Computed values

crystal	symmetry	case	theory	result	observed
TiTaMnIr	F-43m	-	r2SCAN meta-GGA	minimum optical phonon frequency ω_min at the Γ point (imaginary modes negative) 161.1 1/cm	-
Y2SbTe	P4/mmm	-	DFT-LDA	volume 28 Å^3/atom	-
TiIrCoAl	F-43m	P = 16 GPa	r2SCAN+rVV10	mean density of states in a window of roughly ±0.2 eV centred on EF 0.258 states/eV per atom; average vF 4.639 10⁵ m/s; electron spin polarization in an energy window around EF 99.99 %; largest on-site spin moment 1.184 μ_B	-
BaGeAs2O8	C2/m	under biaxial strain of +0.5% in the (001) plane	SevenNet-l3i5+D3(BJ) (machine-learned potential)	minimum optical phonon frequency ω_min at the Γ point (imaginary modes negative) 59.12 1/cm	-
Sc6GaN7	Immm	-	DFT (PBEsol)	K0 213 GPa	-
InGaS2Se	Cm	under biaxial strain of +2.25% in the (001) plane	DFT (PBEsol)	theoretical electronic band gap 0.3 eV	-
CO2	C2	under biaxial strain of -2% in the (001) plane	optB88-vdW	volume 9 Å^3/atom	unstrained CO2 (Pa-3): volume = 14.82 Å³/atom (150 K, diffraction)
kawazulite (Bi2Te2Se)	-	uniaxial strain ε = -3% along [1-100]	optB86b-vdW	ΔE vs. the undeformed cell 4.827 meV per atom; uniaxial stress σ (positive in tension) -1.540 GPa	-
CuInSTe	I2_12_12_1	-	DFT (PBEsol)	ΔHf -0.3 eV per atom	-
Ti3Se4Te2	P3m1	-	r2SCAN+rVV10	mean density of states in a window of roughly ±0.2 eV centred on EF 0.323 states/eV per atom	-
SrAlO3	Pm-3m	+1.5% [110]/[001] shear strain	AM05	mean density of states in a window of roughly ±0.2 eV centred on EF 0.763 states/eV per atom; ΔE vs. the undeformed cell 0.497 meV per atom; shear stress 0.999 GPa	-
Li2VI3F	Immm	-	PBEsol+DMFT	largest persistent d-electron local moment in the paramagnet 2.978 μ_B; instantaneous d-shell moment (maximum over sites) 3.039 μ_B	-
SrMoSe4	I4_1/a	-	DFT (PBEsol)	volume 29 Å^3/atom	-
Y2Zn	I4/mcm	-	DFT-LDA	mean density of states in a window of roughly ±0.2 eV centred on EF 1.902 states/eV per atom	-
Be2Ge2BiSb3	C2	-	DFT (PBEsol)	mean density of states in a window of roughly ±0.2 eV centred on EF 0.040 states/eV per atom	-
MnCr2CuN	P4/mmm	-	DFT (PBEsol)	mean density of states in a window of roughly ±0.2 eV centred on EF 1.151 states/eV per atom; electron spin polarization in an energy window around EF -7.75 %; largest on-site spin moment 1.670 μ_B	-